r2SCAN+D3(BJ) predicts that neutral Hf<sub>Ti</sub> in a sheet of Hf1 Te6 Ti2 (pure-element reservoirs, 36-atom supercell) has a formation energy E<sub>f</sub> of -0.47 eV.

r2SCAN meta-GGA gives Au1 N1 Zr3 [Pm-3m] a V/N of 17.6 A^3/atom.

DFT (PBEsol) predicts that In1 O4 P1 [I-4] has an average electron effective mass of 0.62 mₑ.

r2SCAN meta-GGA gives Ag1 Al5 Cu2 [Cm] a lattice parameter a of 8.957 Å, a unit-cell edge length b of 2.830 Å and a c lattice constant of 9.467 Å.

v2-sregTM gives Hf4AuGaN2 [P-6m2] a DOS within ~0.4 eV of E<sub>F</sub> of 0.375 states/eV per atom.

r2SCAN+SOC predicts that Ga3 Mo1 Zr4 [I4/mcm] has a formation energy of -0.54 eV per atom.

HSE06 hybrid DFT gives the (001) surface of LuVO4 [P2/c] (10.1 Å film) a calculated band gap E<sub>g</sub> of 3.83 eV. In experiments on bulk LuVO4 (I41/amd), the band gap is 3.8 eV (single crystal).

MS-B86bl predicts that Au1 Zr3(110) surface [P4/mmm] (film thickness 4.5 Å) has an electron work function of 3.79 eV.

HSE06 hybrid DFT predicts that La1 Se2 [P2<sub>1</sub>/c] has a calculated band gap E<sub>g</sub> of 0.78 eV. As measured, La1 Se2 (P21/c) has a band gap of 1.06 eV (film, optical transmission).

DFT (PBEsol) predicts that Ga1 Mg1 Pd1(100) surface [Pnma] (film thickness 8.7 Å) has a γ<sub>surf</sub> of 1.20 J m⁻².

rev-vdW-DF2 predicts that a freestanding sheet of Ge1 Mg1 O3 [P2<sub>1</sub>/m] (1-layer-thick film) has a formation energy of -2.25 eV per atom.

OFR2 predicts that Au3AgBi2In2 [Pmmm] (remark: doubtful: it includes the strain energy of another functional's geometry) has a formation energy referenced to the Pmmm phases of Au<sub>3</sub>Ag<sub>3</sub>In<sub>2</sub> and Au<sub>3</sub>Bi<sub>3</sub>In<sub>2</sub> of 50.69 meV/atom.

DFT (PBEsol) gives As<sub>O</sub> (2-fold site) in wolframite-type ZnWO<sub>4</sub> (1-in-16 replacement) a total spin magnetic moment of the cell of 1 μB and a highest spin magnetic moment among all atomic sites of 0.296 μB.

r2SCAN+D3(BJ)-ATM+SOC gives Mo1 Nb1 Ti1(11-20) surface [P3m1] (film thickness 6.7 Å) a DOS within ~0.2 eV of E<sub>F</sub> of 1.274 states/eV per atom.

DFT (PBEsol) predicts that Mo8Rh4AlNi3 [I4/mmm] has a K<sub>0</sub> of 262 GPa.

DFT (PBEsol) predicts that the (001) surface of VIr2Al8 [Immm] (5.5 Å film) has a γ<sub>surf</sub> of 2.15 J m⁻².

MACE-MPA-0 (machine-learned potential) gives BaRuV2O8 [P-3m1] (remark: without LO-TO splitting) a top zone-centre optical mode of 909 cm⁻¹.

r2SCAN+rVV10 predicts that Br6 K1 Na1 Te1(11-20) surface [P312] (film thickness 14.7 Å) has a γ<sub>surf</sub> of 0.30 J m⁻².

r2SCAN meta-GGA gives antiperovskite Co<sub>3</sub>PdN a DOS within ~0.4 eV of E<sub>F</sub> of 0.626 states/eV per atom, an electron spin polarization in an energy window around E<sub>F</sub> of -75.56 % and a highest spin magnetic moment among all atomic sites of 1.793 μB. Experimentally, Co3PdN (Pm-3m) has an ordered moment of 1.2 μB (film, for Co, magnetometry).

PET-MAD-S 1.6 (machine-learned potential) gives Al1 In3 N6 Sc2 [P31m] a formation energy of -0.94 eV per atom.

WC gives Re<sub>Nb</sub> in Cr3Si-type Nb<sub>3</sub>Si (1-in-24 replacement) a DOS within ~0.4 eV of E<sub>F</sub> of 1.009 states/eV per atom.

r2SCAN meta-GGA predicts that tetragonal WO<sub>3</sub> [P4/nmm] has a lattice parameter a of 5.327 Å, a c lattice constant of 3.949 Å, a density of 6.871 g/cc, a nearest-neighbor distance averaged over all atoms of 1.829 Å and an avg. distance from W to its 5 NNs of 1.872 Å. Measurements on it find a = 5.25, c = 3.915 Å (α (tetragonal), phase stable 720 to 900 C). Measurements on WO3 (monoclinic, P21/c) find a density of 7.2 g/cm³.

DFT (PBEsol) gives Ir8Pd [I4/mmm] (remark: without LO-TO splitting) a top zone-centre optical mode of 205 cm⁻¹.

r2SCAN+SOC gives Pu(010) surface [Fddd] (film thickness 6.9 Å) a calculated band gap E<sub>g</sub> of 0.00 eV. When bulk Pu (γ, orthorhombic, Fddd) is measured, the band gap is 0 eV (metallic, no gap).

HSE06 hybrid DFT predicts that Mg1 O8 Ti4(001) surface [F-43m] (film thickness 12.6 Å) has an electron work function of 3.07 eV.

r2SCAN+D3(BJ) predicts that Hf<sub>Ga</sub> (site 2 of 2) in gamma-GaSe (1-in-14 replacement) has a total spin magnetic moment of the cell of 1 μB and a highest spin magnetic moment among all atomic sites of 0.366 μB.

DFT (PBEsol) predicts that Cu1 Mg6 Zn1(100) surface [I4/mmm] (film thickness 8.8 Å) has a calculated band gap E<sub>g</sub> of 0.00 eV.

r2SCAN+D3(BJ) predicts that a neutral As-on-Al antisite (next to 2 As and 2 Sb) in In4Al4As3Sb5 [Fmm2] (32-atom cell, from the pure elements) has a formation energy E<sub>f</sub> of 1.95 eV.

DD-RSH-CAM gives Se substituting for O (site 2 of 8) in SiO2 [C2/m] (1 in 24) a calculated widest DOS gap near the Fermi level E<sub>F</sub> of 8.464 eV and a calculated HOMO-LUMO gap of 8.464 eV. When undoped SiO2 (quartz, P3121) is measured, the band gap is 9.0 eV (approximate).

DFT (PBEsol) gives Zn substituting for Ga in LaAu5Ga2Sn [P4/mmm] (1 in 8) a DOS within ~0.4 eV of E<sub>F</sub> of 0.404 states/eV per atom.

r2SCAN+rVV10 predicts that Al<sub>In</sub> (site 1 of 2) in monoclinic InVO<sub>4</sub> [C2/m] (1-in-4 replacement) has a calculated widest DOS gap near the Fermi level E<sub>F</sub> of 3.228 eV and a calculated HOMO-LUMO gap of 3.228 eV.

PET-OMAD-S (machine-learned potential) predicts that As1 C1 Ti2 [R-3m] (remark: doubtful: it relaxed to a cell whose proportions differ from the given one's by over 8%) has an isotropic shear modulus μ (Hill approximation) of 46.43 GPa, a polycrystalline Young's modulus (Hill) of 127.0 GPa, a C11 of 223.5 GPa, a C12 of 126.3 GPa, a C13 of 129.4 GPa and a C33 of 217.4 GPa.